Computed values

Crystal & Symmetry & System & Functional & Calculated smallest direct gap [eV] & measured \\
\hline
tetragonal ordered In$_{0.75}$Al$_{0.25}$P & P$\bar{4}$m2 & lattice parameters set to Ga$_{3}$AlP$_{4}$ values & HSE06@PBE & 2.110 & In0.75Al0.25P (alloy, P63mc): band gap 2.05 eV (nanostructure, 300 K, cathodoluminescence) \\
tetragonal BaPbW$_{2}$O$_{8}$ & I$\bar{4}$ & - & DFT-PBE & 3.845 & - \\
trigonal HfSSe & P3m1 & (0001) in-plane biaxial strain of +2% & GW (G₀W₀@PBE) & 2.542 & - \\
Sb$_{2}$SeTe$_{2}$ & - & sheet, in-plane ε$_{xx}$ = ε$_{yy}$ = +3% & DFT-HSE06 & 1.139 & - \\